Calculated properties

crystal & space group & case & measured & theory & remark & result \\
\hline
reidite (ZrSiO4) & I41/a & - & ZrSiO4 (I41/amd): band gap 7.1 eV (estimate from synchrotron-excited luminescence spectra) & BLYP & - & calculated maximum bandgap in the neighbourhood of the Fermi energy 4.145 eV; calculated electronic gap between occupied and empty levels 4.145 eV \\
MgB4 & Pnma & Cl substituting for B (5-fold site), 1 in 32 & - & M06-2X & - & calculated maximum bandgap in the neighbourhood of the Fermi energy 2.775 eV; calculated electronic gap between occupied and empty levels 2.775 eV \\
PdGeSe3 & C2/m & - & - & mBEEF & - & calculated maximum bandgap in the neighbourhood of the Fermi energy 1.257 eV; calculated electronic gap between occupied and empty levels 1.257 eV \\
BaBr2 & P31m & - & - & OFR2 & - & calculated maximum bandgap in the neighbourhood of the Fermi energy 4.000 eV; calculated electronic gap between occupied and empty levels 4.000 eV \\
FrNiBr3 & P63/mmc & neutral Br vacancy, 30-atom cell & - & HSE06 & - & calculated maximum bandgap in the neighbourhood of the Fermi energy 1.954 eV; calculated electronic gap between occupied and empty levels 0.829 eV; M_tot per cell 11 μB; max. atomic spin moment ms 1.646 μB \\
HgCd7S6Se2 & P3m1 & P replacing Se (P_Se) (next to 4 Cd), substituted fraction x = 1/6 & - & HSE06 & doubtful: the run may have ended in a false, metastable or unconverged electronic or spin state & calculated maximum bandgap in the neighbourhood of the Fermi energy 1.088 eV; calculated electronic gap between occupied and empty levels 0.000 eV; M_tot per cell 0.000 μB; max. atomic spin moment ms 0.034 μB \\
LaCO & C2/m & Y replacing La (Y_La), substituted fraction x = 1/8 & - & B3LYP & - & calculated maximum bandgap in the neighbourhood of the Fermi energy 5.005 eV; calculated electronic gap between occupied and empty levels 5.005 eV \\
zinc-blende boron monophosphide & - & In replacing B (In_B), substituted fraction x = 1/27 & undoped BP (zinc blende, F-43m): band gap 2.0 eV & LDA & - & calculated maximum bandgap in the neighbourhood of the Fermi energy 0.955 eV; calculated electronic gap between occupied and empty levels 0.955 eV \\
K2UO4 (potassium monouranate) & I4/mmm & - & - & RS-DDH & - & calculated maximum bandgap in the neighbourhood of the Fermi energy 5.091 eV; calculated electronic gap between occupied and empty levels 5.091 eV \\
alpha-strontium metasilicate & C2/c & K replacing Sr (K_Sr) (site 2 of 2), substituted fraction x = 1/6 & - & B3LYP & - & calculated maximum bandgap in the neighbourhood of the Fermi energy 5.834 eV; calculated electronic gap between occupied and empty levels 0.754 eV; M_tot per cell 1 μB; max. atomic spin moment ms 0.144 μB \\
SnGeSSe3 & P-1 & - & - & r²SCAN+D3(BJ) & - & calculated maximum bandgap in the neighbourhood of the Fermi energy 0.336 eV; calculated electronic gap between occupied and empty levels 0.336 eV \\
GdTaO4 (gadolinium orthotantalate) & P2/c & Si replacing O (Si_O) (4-fold site), substituted fraction x = 1/16 & - & HSEsol & doubtful & calculated maximum bandgap in the neighbourhood of the Fermi energy 1.650 eV \\
BiCa2SbO6 & R-3 & W replacing Sb (W_Sb), substituted fraction x = 1/4 & - & HSE06 & - & calculated maximum bandgap in the neighbourhood of the Fermi energy 1.981 eV; calculated electronic gap between occupied and empty levels 0.872 eV; M_tot per cell 1 μB; max. atomic spin moment ms 0.486 μB \\
In5Al2As6Sb & Cm & neutral In-on-Al antisite (next to 4 As), 28-atom cell & - & r²SCAN+rVV10 & - & calculated maximum bandgap in the neighbourhood of the Fermi energy 0.221 eV; calculated electronic gap between occupied and empty levels 0.221 eV \\
ZnNa2Ge2Se6 & Fmmm & - & ZnNa2Ge2Se6 (tetragonal): band gap 2.36 eV & HSE06 & - & calculated maximum bandgap in the neighbourhood of the Fermi energy 2.426 eV; calculated electronic gap between occupied and empty levels 2.426 eV \\
SnSrK2Br6 & R3 & neutral missing Br atom (v_Br) (site 1 of 2), 30-atom supercell & - & DD-PBE0 & doubtful & calculated maximum bandgap in the neighbourhood of the Fermi energy 2.690 eV \\